Computed values

According to PBE+D3(BJ), V3S4Se2 in P-3m1 has a calculated energy band gap of 0.00 eV.

According to CHGNet 0.3.0 (machine-learned potential), tetragonal BaCu$_2$O$_2$ in I4$_1$/amd (-4.5% isotropic strain within the (100) plane) has a V/N of 16.2 Å³ per atom. When unstrained BaCu2O2 (I41/amd) is measured, the volume is 16.48 Å³/atom (diffraction).

According to HSE06 hybrid DFT, zinc-blende GaP in F-43m has a calculated energy band gap of 2.31 eV. In experiments on it, the band gap is 2.35 eV (an indirect gap, at 1.3 K).

At the GGA-PBE level, a two-dimensional crystal of SnSTe (remark: doubtful) shows an E$_{vac}$ − E$_F$ of 4.84 eV.

At the PBE+D3(BJ) level, cubic KF in Fm$\bar{3}$m (-2% uniaxial strain parallel to [001]) (remark: without LO-TO splitting) shows a top zone-centre optical mode of 215 cm⁻¹. When unstrained KF (Fm-3m) is measured, the highest zone-centre phonon is 185.8 cm⁻¹.

At the GGA-PBEsol level, orthorhombic NiSb$_2$ in Pnnm (remark: without LO-TO splitting) shows a top zone-centre optical mode of 245 cm⁻¹.

According to HSE06 hybrid DFT, a two-dimensional crystal of CoO$_2$ (uniaxial ΔL/L$_0$ = +3.2% along the in-plane direction orthogonal to a shortest lattice vector) has a magnetic moment per atom of 0.33 μB/atom.

At the r2SCAN meta-GGA level, Ta2Nb3C5 in R-3m shows an average DOS within approximately ±0.2 eV of the Fermi level of 0.357 states/eV per atom.

At the rev-vdW-DF2 level, hexagonal BiTaTe$_4$ in P$\bar{6}$m2 (-2.25% [11$\bar{2}$0] uniaxial strain, lateral dimensions fixed) shows a nearest-neighbor distance averaged over all atoms of 2.972 angstrom, a minimum first-shell distance around Bi of 3.136 angstrom and a maximum distance from Bi to its first-shell neighbors of 3.156 angstrom.

At the GGA-PBEsol level, CsRbCl2 in P-3m1 shows a total (electronic + ionic) dielectric constant of 5.8.

According to GGA-PBEsol, Ti2W5 in Fmmm (+1% uniaxial strain along [100]) has a maximum distance from Ti to its first-shell neighbors of 2.743 angstrom and an average strain perpendicular to the loading direction of -0.297 %.

According to SCAN, rhombohedral Sn$_2$Si$_2$CGe$_3$ in R3m (at 3 GPa) has a V/N of 21.2 Å³ per atom.

At the GGA-PBE level, monoclinic ZrNb$_3$O$_8$ in Cm shows a calculated energy band gap of 0.00 eV.

At the rigid-ion Morse (force field) level, tetragonal Ba$_2$ZrSnO$_6$ in P4/mmm shows a K$_0$ of 167 GPa.

At the PET-MAD-S 1.6 (machine-learned potential) level, GaAlSb2 in R3m shows a V/N of 29.2 Å³ per atom.

At the HSE06@PBE level, rhombohedral AlBP$_2$ in R3m shows a calculated energy band gap of 1.18 eV.

According to GGA-PBEsol, CaCdAsI in P-6m2 has a lowest ω$_{opt}$(Γ) (< 0 if imaginary) of -61.59 cm⁻¹.

According to GGA-PBEsol, orthorhombic GaAl$_2$Bi$_3$ in Imm2 (remark: without LO-TO splitting) has a top zone-centre optical mode of 279 cm⁻¹.

At the WC level, orthorhombic Nb$_3$Mo$_2$CN$_4$ in Amm2 (-0.75% isotropic strain within the (001) plane) shows a V/N of 10.4 Å³ per atom.

At the HSE06 hybrid DFT level, orthorhombic Al$_3$B$_5$N$_8$ in Amm2 (at 2 GPa) shows a calculated E$_g$ (direct) of 4.106 eV.

According to GGA-PBE, tetragonal NaTiO$_3$ in P4mm has a V/N of 13.6 Å³ per atom.

According to MACE-MPA-0+D3(BJ) (machine-learned potential), tetragonal KLaAu$_4$O$_8$ in I$\bar{4}$ (remark: without LO-TO splitting) has a top zone-centre optical mode of 601 cm⁻¹.

According to DFT-LDA, cubic CsKO in F$\bar{4}$3m (+1.6% isotropic strain within the (111) plane) has an E$_{strain}$ of 0.066 meV/atom and a mean in-plane stress σ$_∥$ (positive = tensile) of 0.089 GPa.

According to GGA-PBEsol, trigonal Pb$_2$GeSe$_3$ in P$\bar{3}$m1 has a heat of formation of -0.42 eV/atom.

According to MACE-MPA-0 (machine-learned potential), In3Ag5O4 in C2/m (remark: without LO-TO splitting) has a top zone-centre optical mode of 443 cm⁻¹.

At the GFN1-xTB (tight binding) level, rhombohedral ZrSi$_5$N$_8$ in R$\bar{3}$m shows a lowest ω$_{opt}$(Γ) (< 0 if imaginary) of 154.4 cm⁻¹.

According to DFT-LDA, AuCuAl2O4 in P-6m2 (at 9 GPa) has a V/N of 9.8 Å³ per atom.

According to DFT-LDA, orthorhombic In$_2$GaP$_3$ in Imm2 (-0.75% uniaxial strain parallel to [100]) has a V/N of 22.9 Å³ per atom.

At the GGA-PBE level, a two-dimensional crystal of WMoO$_6$ (remark: doubtful) shows a VBM depth below vacuum of 8.76 eV.

According to PET-OMat-S+D3(BJ) (machine-learned potential), trigonal In$_2$PAs in P3m1 (+3% isotropic strain within the (0001) plane) has a lowest ω$_{opt}$(Γ) (< 0 if imaginary) of 29.86 cm⁻¹.

According to PW91, TiHfSi4 in F222 has a heat of formation of -0.49 eV/atom.

At the GGA-PBEsol level, trigonal CoPt$_2$Si$_6$ in P$\bar{3}$m1 (remark: doubtful) shows a c of 9.859 angstrom.